First-principles data

When ordered PbS₀.₂₅Se₀.₇₅ [I4/mmm, no. 139] (ε_[001] = +2.25%, uniaxial) is calculated with PBEsol, the lattice parameter a is 6.044 Å, the cell parameter along the c axis is 24.78 Å, the ρ_calc is 8.057 g/cm3, the mean distance to the closest neighbouring atom is 3.013 Å, the shortest bond length from Se to its first coordination sphere is 3.022 Å and the distance from Se to its farthest first-shell neighbor is 3.208 Å.
In experiments on NbAs (I41md), the bulk modulus is 180 GPa (tetragonal, high-pressure XRD). We ran r2SCAN on niobium arsenide [I4₁md, no. 109] and found that its bulk modulus is 171 GPa.
We ran PBE on rock-salt lithium bromide [Fm3̄m, no. 225] (at a pressure of 1 GPa) (remark: doubtful) and found that its hole eff. mass (directional harmonic avg.) is 1.057 m_0.
When InGa₂Al₂As₅ [Cm, no. 8] (+1% isotropic strain within the (001) plane) is calculated with PBE, the average volume per atom is 25 Å³ per atom.
We ran PBE on BaSr₂Sn₃O₉ [P4/mmm, no. 123] (+3% isotropic strain within the (001) plane) and found that its calculated minimum vertical band gap is 1.088 eV.
We ran PBEsol on Mn₂CuZn [P4/mmm, no. 123] and found that its N(E) within ~0.4 eV of E_F is 0.631 states/eV per atom and its largest atomic spin magnetic moment is 3.216 μB.
We ran PBE on ordered Al₀.₇₅In₀.₂₅P [Amm2, no. 38] (ε_[100] = +2.25%, uniaxial) and found that its lattice parameter a is 4.059 Å, its b lattice parameter is 7.939 Å, its cell parameter along the c axis is 11.10 Å, its ρ_calc is 2.968 g/cm3, its mean distance to the closest neighbouring atom is 2.404 Å and its shortest bond length from P to its first coordination sphere is 2.363 Å.
We ran HSE06@PBE on Mg₄NAsCl₂ [I4̄m2, no. 119] (with the lattice vectors of Mg₄NPCl₂) and found that its calculated minimum vertical band gap is 2.532 eV.
When InAl3As4 [Cm] (-1% uniaxial strain along [001]) is calculated with PBEsol, the average volume per atom is 24 Å³ per atom.
We ran r2SCAN on NbTi₂W₃N₆ [P3m1, no. 156] (at a pressure of 7.5 GPa) and found that its lattice parameter a is 2.849 Å, its cell parameter along the c axis is 16.86 Å, its ρ_calc is 11.55 g/cm3, its mean distance to the closest neighbouring atom is 2.151 Å, its shortest bond length from Ti to its first coordination sphere is 2.112 Å and its distance from Ti to its farthest first-shell neighbor is 2.115 Å.
When cubic perovskite potassium lead tribromide is calculated with PBE, the average volume per atom is 43 Å³ per atom.
We ran PBE on TaVN [P3m1] and found that its average volume per atom is 12 Å³ per atom.